Crystal	Symmetry	Case	Theory	Remark	Result	expt.
monoclinic gallia(100) surface	-	11.9 Å thick film	DFT-PBEsol	-	ionisation energy 7.08 eV	-
TaPbSe2	P-6m2	-	DFT-PBEsol	doubtful	density of states within about 0.4 eV of the Fermi energy 0.373 states/eV per atom	-
PtAuGe8	C222	-	PET-OMat-S (machine-learned potential)	-	bulk modulus 73 GPa	-
La6In8GaGe	I4/m	-	DFT-PBEsol	-	V/N 27.5 Å^3/atom	-
A-type yttrium(III) oxide	-	-	DFT-PBEsol	-	V/N 13.2 Å^3/atom	Y2O3 (Ia-3): volume = 14.91 Å³/atom (diffraction)
K2BiNbO6	Fm-3m	Mo substituting for Bi, 1-in-4 replacement	DFT-r2SCAN	-	lattice parameter a 8.190 Å; ⟨d⟩ from the doped site to its 6 NNs 1.965 Å; volume change per atom 1.161 %	-
ZnCdSn2As2P2	P1	-	mBJ	-	orientationally averaged effective hole mass (harmonic average) 0.200 m_0	-
HfTi2VO8	Pm	neutral O vacancy (site 6 of 8), 24-atom cell	DFT-r2SCAN	-	total spin moment per cell 2 μ_B; largest local spin magnetic moment μ_spin 0.989 μ_B	-
Ti4AlN5	R-3m	O substituting for N (site 1 of 3), with 20% oxygen	DFT-PBE	-	density of states within about 0.4 eV of the Fermi energy 0.345 states/eV per atom	-
Ga2NAs	P3m1	-	optB86b-vdW	-	density of states within about 0.2 eV of the Fermi energy 0.140 states/eV per atom	-
CoPdNi	P3m1	-	DFT-PBEsol	-	formation energy from the elements 0.08 eV atom⁻¹	-
BaSr3Mg2P3Cl3	Cm	-	DFT-r2SCAN	doubtful	average electron effective mass 0.36 m_0	-
SnSSe	P3m1	neutral Se-on-Sn antisite defect (site 1 of 2), simulation box of 24 atoms	PBE+D3(BJ)	-	mean outward relaxation of the nearest neighbours around the defect -0.020 Å; greatest distance moved by any host atom 0.038 Å	-
Ti2MoSi6	C222	Fe substituting for Mo, 1-in-4 replacement	DFT-PBE	doubtful	total spin moment per cell 0.112 μ_B; largest local spin magnetic moment μ_spin 0.101 μ_B	-
FeB-type hafnium monosilicide(100) surface	-	6.9 Å thick film	SevenNet-l3i5 (machine-learned potential)	-	E_surf 2.28 J m⁻²	-
Y3Ti3Al2C2	Cmm2	In substituting for Al (12-fold site), 1-in-6 replacement	DFT-PBE	-	density of states within about 0.4 eV of the Fermi energy 0.678 states/eV per atom	-
rock-salt lead sulphide	-	-	DFT-PBE	-	V/N 27.1 Å^3/atom	volume = 26.06 Å³/atom (250 K, diffraction)
RuCo2Ni2	R-3m	-	DFT-PBE	doubtful	formation energy from the elements 0.10 eV atom⁻¹	-
Mg4CdS5	R3m	-	MACE-MPA-0 (machine-learned potential)	-	lowest zone-center optical phonon frequency (negative if imaginary) 36.95 cm-1	-
BaSrZrTiO6	Pmmm	-	DFT-PBEsol	-	bulk modulus 172 GPa	-
GeSb2Se2Te2	R3m	-	DFT (LDA)	doubtful: it includes the strain energy of another functional's geometry	formation energy from the elements -0.13 eV atom⁻¹	-
BaSr3Si8	R32	-	DFT-PBE	-	density 3.598 g/cc; average nearest-neighbor distance 2.698 Å; lattice parameter a 9.366 Å; lattice parameter c 11.39 Å; mean Ba–neighbor distance (8 nearest neighbors) 3.355 Å; mean Sr–neighbor distance (8 nearest neighbors) 3.313 Å	-
In2Al2SiO8	C2/m	-	SevenNet-0 (machine-learned potential)	-	V/N 11.3 Å^3/atom	-
FeCo4	I4/mmm	neutral Fe vacancy, 25-atom supercell, Co-rich conditions	MACE-MPA-0 (machine-learned potential)	-	formation enthalpy 1.85 eV	-